| Crystal | Symmetry | Case | Functional | Remark | Cell volume per atom [A^3/atom] | measured |
|---|---|---|---|---|---|---|
| orthorhombic magnesium silicon nitride | No. 33 | ε_[100] = +1%, uniaxial | DFT-PBEsol | - | 10.7 | - |
| NaTiMn2F10 | No. 43 | - | PBE+U | - | 15.0 | - |
| GaAlAsSb | No. 156 | under 1 GPa | PBEsol+D3(BJ) | - | 24.6 | - |
| InGa4AlSb6 | No. 146 | - | r2SCAN+D4 | - | 29.5 | - |
| Sc3InN4 | No. 12 | ε_[001] = +1.5%, uniaxial | DFT-PBE | - | 12.0 | - |
| Ce2ZrO6 | No. 164 | - | DFT (LDA) | - | 12.1 | - |
| Ba2ZrTiO6 | P4/mmm | +1% biaxial strain in the (100) plane | PET-MAD-S 1.6 (machine-learned potential) | - | 14.0 | - |
| Hf2Zr3Ti2N7 | C2/m | -2% uniaxial strain along [001] | DFT-PBEsol | - | 10.9 | - |
| GeSi7 | No. 38 | under 4.5 GPa | DFT-PBEsol | - | 19.5 | - |
| Ga4Al2PAs5 | No. 156 | - | MACE-MPA-0 (machine-learned potential) | - | 23.2 | - |
| Ge3Si5 | No. 38 | - | WC | - | 21.1 | - |
| W3GeSi5 | Cm | +3% uniaxial strain along [010] | DFT (LDA) | - | 13.8 | - |
| wurtzite indium antimonide | No. 186 | Cmc2₁ starting structure | SevenNet-0 (machine-learned potential) | - | 36.6 | InSb (F-43m): volume 33.98 Å³/atom (diffraction) |
| MnPb | No. 198 | - | DFT-PBE | not the ground state | 21.6 | - |
| BaSc2ZrO6 | No. 123 | - | DFT-PBEsol | - | 12.7 | - |
| HgIn | R-3m | +1.2% biaxial strain in the (0001) plane | PET-OMAD-S (machine-learned potential) | - | 24.8 | unstrained HgIn (R-3m): volume 24.25 Å³/atom (diffraction) |
| RbKS3 | No. 36 | ε_[001] = -3%, uniaxial | DFT-PBEsol | - | 27.1 | - |
| GeSi3 | No. 11 | under 4.5 GPa | WC | - | 19.8 | - |
| RuRhAl2 | P2/m | P2/m order | SevenNet-l3i5 (machine-learned potential) | - | 13.5 | - |
| In2Ga2Al3As7 | No. 119 | - | DFT-r2SCAN | - | 24.3 | - |
| KBe2BO3F2 | No. 155 | starting from the C2 structure | DFT-PBEsol | - | 11.8 | volume 11.78 Å³/atom (diffraction) |
| ScAlN2 | No. 156 | under 16 GPa | SevenNet-0 (machine-learned potential) | - | 11.0 | - |
| YScO3 | P3m1 | - | SevenNet-0 (machine-learned potential) | - | 12.7 | - |
| NbGe | No. 216 | - | rev-vdW-DF2 | - | 25.2 | - |